* ordered Hf0.5Zr0.5SSe (Cm, No. 8): hybrid DFT (HSE06) calculated Eg^dir 1.339 eV
* Li5PSe (P4/mmm, No. 123), constrained to the Li5PS lattice: vdW-DF3-opt2 calculated Eg^dir 2.116 eV
* Sc4InAl2N7 (R-3m, No. 166), under 1.5 GPa pressure: DFT (r2SCAN) calculated Eg^dir 1.970 eV
* C5H6N2O4 (P-1, No. 2), under biaxial strain of +3% in the (010) plane, other dimensions fixed: HSE06+D3 calculated Eg^dir 5.035 eV
* C4H12P10S8 (P-1, No. 2), under 2 GPa pressure: DFT-LDA calculated Eg^dir 0.824 eV
* ZrSnS2Se2, ultrathin sheet, in-plane strain: +1%, biaxial: r2SCAN+rVV10 calculated Eg^dir 0.703 eV
* SrCl2 (P6_3/mmc, No. 194): DSH calculated Eg^dir 6.400 eV; vs experimental value: SrCl2 (Fm-3m): band gap = 7.5 eV
* Ga4Al3As7 (R3, No. 146), under 2 GPa pressure: DFT (r2SCAN) calculated Eg^dir 1.858 eV
* SnZnS2 (P3m1, No. 156): BEEF-vdW calculated Eg^dir 0.464 eV
* Ba2Lu2O5 (Ima2): hybrid DFT (HSE06) calculated Eg^dir 3.813 eV
* K3LuH2F4 (C2/m), on the lattice of K3ScH2F4: hybrid DFT (HSE06) calculated Eg^dir 5.756 eV
* Sr5N2Se2 (C2/m), +1.5% biaxial strain in the (001) plane: DFT (r2SCAN) calculated Eg^dir 1.183 eV
* C28H14Cl2N4 (P-1, No. 2), under biaxial strain of +2.25% in the (001) plane, other dimensions fixed: rVV10 (remark: doubtful: the gap is so narrow that the bands may be crossed or inverted) calculated Eg^dir 0.099 eV
* K2Te5 (C2/m, No. 12): HLE17 calculated Eg^dir 0.684 eV
* ordered In0.75Al0.25P0.5Sb0.5 (Cm, No. 8): hybrid DFT (HSE06) calculated Eg^dir 0.689 eV
* MgAs4O8 (P-1, No. 2): r2SCANh calculated Eg^dir 2.699 eV, median photon energy hν for optical transitions 8.178 eV
* β-InSe: B3PW91 calculated Eg^dir 1.582 eV; vs experimental value: band gap = 1.28 eV
* AgIn3As2Te2 (P-4m2, No. 115), sheared by +2.25% between the [001] and [100] axes: PBE0 calculated Eg^dir 0.771 eV
* C6N6O3 (P2_1, No. 4), biaxial ε∥ = +1.5%, (001) plane: r2SCANh calculated Eg^dir 3.765 eV
* Cu2CdSiS2Se2 (Fmm2, No. 42): DFT-LDA calculated Eg^dir 0.660 eV
* RbNaZnO2 (C2/c): hybrid DFT (HSE06) calculated Eg^dir 3.375 eV
* ordered In0.6Sc0.4N (C2/m, No. 12), under uniaxial strain of +3% in the [001] direction, other dimensions fixed: DFT (PBEsol) calculated Eg^dir 1.433 eV
* C6H12Se2 (P-1, No. 2): rVV10 calculated Eg^dir 1.734 eV
* C32H22Br2O2 (P-1, No. 2): TASK calculated Eg^dir 3.364 eV